{"formula": "perovskite LaLuO3", "measured": "optical gap = 5.6 eV (perovskite)", "xc": "r2SCAN", "calculated energy gap [eV]": 4.65}
{"formula": "monoclinic NaGaSi2O6", "sg": "#15", "xc": "HSE06", "magnetic moment per atom [Bohr magnetons per atom]": 0.00}
{"formula": "Mg2Ge2SbP3", "sg": "C2", "xc": "the study of doping limits (r²SCAN, against HSE06's band edges)", "n-type doping limit below the CBM [eV]": 0.04, "EF − EV at the p-type doping limit [eV]": 0.24}
{"formula": "tetragonal ErBi2O4Cl", "sg": "#123", "measured": "volume = 16.37 Å³/atom (diffraction)", "xc": "HSE06", "volume per atom [A^3/atom]": 16.5}
{"formula": "monoclinic Y2Bi2O (20-1)", "sg": "#12", "xc": "r²SCAN+rVV10", "surface energy per unit area [J m⁻²]": 0.64}
{"formula": "YBi3O6", "sg": "Ia-3", "xc": "r2SCAN", "volume per atom [A^3/atom]": 16.5}
{"formula": "cubic Ta6ReAu", "sg": "#200", "xc": "r²SCAN+rVV10", "ρ_calc [g/cm³]": 17.68, "decomposition energy (negative if stable) [meV atom⁻¹]": 25, "cohesive energy Ec [eV/atom]": 7.92, "total density of states (TDOS) at EF [per eV per atom]": 0.62}
{"formula": "SrHfSb2", "sg": "R-3m", "xc": "r2SCAN", "volume per atom [A^3/atom]": 30.1}
{"formula": "monoclinic Ta2VSe6", "sg": "#12", "xc": "r²SCAN+rVV10", "heat of formation [eV/atom]": -0.93}
{"formula": "double perovskite Sr2MgUO6 (110)", "xc": "r2SCAN", "surface energy per unit area [J m⁻²]": 1.14}
{"formula": "orthorhombic Sc5GeAs2", "sg": "#62", "xc": "r²SCAN+rVV10", "ρ_calc [g/cm³]": 4.67, "decomposition energy (negative if stable) [meV atom⁻¹]": 31, "cohesive energy Ec [eV/atom]": 5.03, "total density of states (TDOS) at EF [per eV per atom]": 0.74}
{"formula": "trigonal Bi2Ge2Te5", "sg": "#164", "xc": "HSE06+D3", "calculated energy gap [eV]": 0.61}
{"formula": "tetragonal HgSnAs2", "sg": "#122", "xc": "r²SCAN+rVV10", "elongation of the equilibrium morphology": 1.02, "ECS flatness": 1, "Wulff area ratio A_{hkl}/A_total for the dominant form [%]": 42, "weighted surface energy γ̄ (Wulff shape) [J m⁻²]": 0.57, "energy of formation for a particle 5 nanometres in size [eV/atom]": 0.090, "Wulff crystal sphericity": 0.96}
{"formula": "monoclinic NiFeV4O12", "sg": "#5", "xc": "r2SCAN", "G [GPa]": 34, "Young's modulus of elasticity [GPa]": 89}
{"formula": "orthorhombic Y12Co5Bi", "sg": "#71", "case": "neutral point defect Va_Y", "xc": "r2SCAN", "net magnetic moment of the vacancy supercell relative to the pristine supercell [μ_B]": 0.23}
{"formula": "rhombohedral PbMgF6", "sg": "#148", "xc": "r²SCAN+rVV10", "heat of formation [eV/atom]": -2.79}
{"formula": "B2 ScZn", "sg": "Pm-3m", "case": "(110) surface", "xc": "RPBE", "remark": "on (110), next to Sc and Zn", "dissociative adsorption barrier of gas-phase N2 (RPBE) [eV]": 0.16, "E_ads(dissociated N2, adjacent fragments, RPBE) [eV]": -3.18}
{"formula": "monoclinic BiIn2GaS6", "sg": "#11", "case": "point defect Mg_i", "xc": "the study of a defect in DD-RSH-CAM (with r²SCAN+rVV10's lattice and size correction)", "donor ionisation energy EC − ED calculated with DD-RSH-CAM [eV]": 0.65, "DD-RSH-CAM energy separation between the deepest defect level and the nearer of the VBM and CBM [eV]": 0.65}
{"formula": "Hf2AuN", "sg": "P63/mmc", "xc": "the RPA on two polymorphs (on r²SCAN's orbitals)", "RPA energy relative to the other polymorph [meV atom⁻¹]": 99}
{"formula": "hexagonal Gd2Mn3Cu9P7", "sg": "#174", "measured": "volume = 14.43 Å³/atom (173 K, diffraction)", "xc": "r2SCAN", "volume per atom [A^3/atom]": 14.2}
{"formula": "tetragonal Fe3Ni4Ga", "sg": "#139", "xc": "r²SCAN, from the Fermi surface", "average plasma frequency [eV]": 4.78}
{"formula": "rhombohedral Hf2Mn3Ir (0001)", "sg": "#166", "xc": "r2SCAN", "surface energy per unit area [J m⁻²]": 2.33}
{"formula": "SbXe8I7F56", "sg": "I4", "xc": "HSE06", "calculated energy gap [eV]": 4.55}
{"formula": "orthorhombic Ga2Se2S", "sg": "#44", "xc": "the study of doping limits (r²SCAN+rVV10, against HSE06's band edges)", "n-type doping limit below the CBM [eV]": 0.058, "EF − EV at the p-type doping limit [eV]": 0.14}
{"formula": "Cu2BeGeS4", "sg": "I-42m", "xc": "r²SCANh", "calculated energy gap [eV]": 1.45}
{"formula": "tetragonal CrHf7Zr8O32", "sg": "#121", "xc": "PBE0", "remark": "the magnetic order is undecided", "site magnetic moment (max.) [μ_B]": 1.62, "saturation magnetization [T]": 0.04}
{"formula": "MoTe16Se7O56", "sg": "Cm", "case": "(22-1) surface", "xc": "r²SCAN+rVV10", "surface energy per unit area [J m⁻²]": 0.46}
{"formula": "trigonal HfNbAlC", "sg": "#164", "xc": "r2SCAN", "elongation of the equilibrium morphology": 1.14, "ECS flatness": 1, "Wulff area ratio A_{hkl}/A_total for the dominant form [%]": 41, "weighted surface energy γ̄ (Wulff shape) [J m⁻²]": 2.20, "energy of formation for a particle 5 nanometres in size [eV/atom]": -0.398, "Wulff crystal sphericity": 0.93}
{"formula": "tetragonal Cu5S4", "sg": "#121", "xc": "RPBE", "remark": "on (112)", "areal double-layer capacitance Cdl from DFT-RPBE [μF/cm²]": 12.1, "zero-charge potential calculated with the RPBE functional [V]": 0.60}
{"formula": "orthorhombic CaPd5Ge2 (100)", "sg": "#71", "xc": "r2SCAN", "workfunction [eV]": 4.15}
{"formula": "orthorhombic GeSiO4", "sg": "#63", "case": "neutral point defect Va_O, at the O-rich extreme", "xc": "HSE06", "E_form [eV]": 4.34}
{"formula": "monoclinic Sr2Zn2In", "sg": "#15", "xc": "HSE06", "calculated energy gap [eV]": 0.00}